First-principles data

We ran MACE-MPA-0 (machine-learned potential) on Heusler FeCo2In (space group Fm-3m) and found that its volume is 13.4 Å³ per atom. When FeCo2In (Fm-3m) is measured, the volume is 11.67 Å³/atom (diffraction).

We ran DFT (LDA) on a neutral vacancy on the Ti sublattice in titanium disulfide (space group I41/amd) (supercell size: 24 atoms, chemical potential limit: S-rich) (remark: doubtful: it includes the strain energy of another functional's geometry) and found that its defect formation energy is 2.73 eV.

When palladium diarsenide (space group C2/c) is calculated with PET-OMat-S (machine-learned potential), the energy of formation is -0.26 eV per atom.

When Ga2AlInO6 (space group R3) is calculated with DFT (PBEsol), the calculated widest gap near the Fermi level is 2.359 eV and the calculated gap between filled and empty levels is 2.359 eV.

We ran DFT (PBE) on the (010) surface of NaCuO2 (space group C2/m) (4.2 Å film) and found that its mean distance to the nearest neighbour is 1.930 Å, its distance between the film's outermost nuclei is 2.919 Å and its shortest distance between two atoms is 1.782 Å.

When CuAlSSe (space group Cc) is calculated with DFT (LDA), the hole mass (harmonic mean over directions) is 0.453 m_e.

We ran PW91 on the (11-20) surface of CdTe2Zn (space group R3m) (6.8 Å thick layer) and found that its ionization potential is 5.31 eV.

We ran rev-vdW-DF2 on O incorporated on the F sublattice (1-fold site) in tin(IV) fluoride (space group I4/mmm) (5% O doping, +0.8% biaxial strain in the (001) plane) and found that its lattice constant a is 4.157 Å, its lattice constant c is 7.897 Å, its mean distance from the doped site to its nearest neighbour is 1.970 Å and its change in volume per atom is 0.532 %.